Calculated properties

We ran r²SCAN+rVV10 on YPoCl [Cmcm] and found that its enthalpy of formation is -1.9 eV/atom.

We ran r2SCAN on lead magnesium titanium oxide (PbMgTi₂O₆) [R3̄] (no spin) and found that its bulk modulus B is 42 GPa.

We ran PBE on sodium barium lutetium chloride (NaBaLuCl₆) [P3̄1c] and found that its crystal density is 3.20 g cm⁻³, its energy above the convex hull of competing phases is 7 meV/atom and its atomisation energy per atom is 4.04 eV/atom.

When half-Heusler MnNiAs (transition: Curie) is calculated with PBE linear response, Monte Carlo, the Curie temperature from linear-response exchange parameters is 1073 K.

When CsPd₃Se₃S [P3m1] is calculated with r2SCAN, the net magnetic moment μ is 0.1 μB/atom.

When cerium europium gold oxide (CeEu₂AuO₆) [P1̄] is calculated with r2SCAN, the largest site-resolved magnetic moment is 6.23 μ_B, the magnetic polarization J is 1.04 T, the magnitude of the spin polarization at the Fermi level is 100 % and the energy of the lowest non-ferromagnetic order relative to the ferromagnetic state is 12 meV per magnetic atom.

We ran r²SCAN+rVV10 on K₂SbF₅ [Cmcm] and found that its crystal density is 3.77 g cm⁻³, its energy above the convex hull of competing phases is -47 meV/atom and its atomisation energy per atom is 4.00 eV/atom.

We ran HSE06 on Nb3SeBr7 [P3m1] and found that its calculated energy gap is 1.6 eV.

When MoGeSi [P4/mmm] (no spin) is calculated with r2SCAN, the enthalpy of formation is -0.3 eV/atom.

When the Co-Ni-Be compound CoNiBe₂ [Fm3̄m] (compare: elements) is calculated with BEEF-vdW, the DFT formation energy E_form (BEEF-vdW) is -0.378 eV/atom and the σ(ΔEf) over the BEEF-vdW ensemble is 0.042 eV/atom.

Experimentally, Fe3O4 (Fd-3m) has an ordered moment of 3.82 μB (for Fe, A site, polarized neutron diffraction) and a saturation magnetisation of 0.603 T (bulk value). We ran r²SCAN+U on Fe3O4 [Pm] and found that its largest site-resolved magnetic moment is 3.93 μ_B, its magnetic polarization J is 0.00 T and its energy of the lowest non-ferromagnetic order relative to the ferromagnetic state is -140 meV per magnetic atom.

We ran r²SCAN+U+rVV10 on manganese vanadium iodide (MnVI₅) [P1̄] and found that its enthalpy of formation is -0.7 eV/atom.

We ran r2SCAN on the Ti-Ni-Be compound Ti₃Ni₂Be₇ [R3̄m] and found that its mean atomic volume is 11 Å³/atom.

We ran r2SCAN on cesium manganese oxide (Cs₃MnO₃) [P1̄] and found that its crystal density is 5.05 g cm⁻³, its energy above the convex hull of competing phases is -20 meV/atom and its atomisation energy per atom is 3.62 eV/atom.

When copper tungsten oxide (Cu₃WO₆) [P1] is calculated with r2SCAN, the largest site-resolved magnetic moment is 0.64 μ_B, the magnetic polarization J is 0.00 T and the energy of the lowest non-ferromagnetic order relative to the ferromagnetic state is -11 meV per magnetic atom.

When ordered Hf₀.₇₅Ti₀.₂₅O₂ [I4̄2m] is calculated with the Bethe-Salpeter equation (on r²SCAN's bands), the Bethe-Salpeter binding energy Eb of the first singlet exciton is 0.870 eV, the energy of the first bright exciton relative to the lowest singlet exciton is 0.000 meV, the total oscillator strength per unit volume of the lowest-energy bright exciton is 0.14 per nm³, the lowest bright exciton oscillator strength for optimally polarised light is 0.2 per nm³ and the ΔEST is 116.5 meV.

We ran HSE06 on Cu2GaAlSe4 [I-4] and found that its calculated smallest valence-to-conduction band separation at the same k-point is 1.78 eV.

When lithium manganese copper phosphide (Li₂MnCuP₂) [I4̄2d] is calculated with r2SCAN, the energy above the convex hull of competing phases is 83 meV/atom and the DOS(EF) is 0.24 per eV per atom.

Measurements on SrFeO2 (P4/mmm) find a Néel temperature of 473 K (by neutron diffraction and Mössbauer spectroscopy, on a powder). When infinite-layer SrFeO2 [P4/mmm] is calculated with r²SCAN+U fit to orders, Monte Carlo, the Néel temperature from energy mapping is 347 K.

When NaLiSi₃O₇ [C222₁] (gap: HSE06, wavelength: 589, thickness: 500) is calculated with r²SCAN with independent particles and HSE06's gap, the polarization anisotropy of the absorption onset is 0.11 eV, the α(589 nm) is 0.00 per μm, the electronic contribution to the relative permittivity at the independent-particle level is 2.30 and the Abbe's number is 79.0.

We ran r²SCAN+D4 on ClO₂ [P1̄] and found that its net magnetic moment μ is 0.0 μB/atom.

We ran PBE on beta-RuP4 [P-1] and found that its modulus of rigidity is 105 GPa and its E is 254 GPa.

When KNaCdTe2 [P-4m2] is calculated with HSEsol, the mean atomic volume is 39 Å³/atom.

When BaMg₄GeSi₂ [P4/mmm] is calculated with r2SCAN, the bulk modulus B is 55 GPa.

We ran r²SCAN+rVV10 on potassium bismuth chloride (K₃BiCl₆) [P4₂/m] and found that its mean atomic volume is 29 Å³/atom.

When rutile FeO₂ is calculated with HSE06, the calculated energy gap is 2.1 eV.

We ran r²SCAN+rVV10 on Rb₂C₂O₄ [Pbam] and found that its net magnetic moment μ is 0.0 μB/atom.

When L21 Au₂CuAl is calculated with r2SCAN, the enthalpy of formation is -0.3 eV/atom.

When Na₃LiGe₂O₆ [P2₁] is calculated with r2SCAN, the crystal density is 3.37 g cm⁻³, the energy above the convex hull of competing phases is 16 meV/atom and the atomisation energy per atom is 4.45 eV/atom.

We ran r2SCAN on copper iron fluoride (CuFeF₆) [P2₁/c] and found that its enthalpy of formation is -2.2 eV/atom.

We ran r2SCAN on CuCd2ScTe4 [R-3m] and found that its crystal density is 5.15 g cm⁻³, its energy above the convex hull of competing phases is 107 meV/atom and its atomisation energy per atom is 3.03 eV/atom.

When Ca₂NH [Fd3̄m] is calculated with HSE06, the calculated energy gap is 2.4 eV.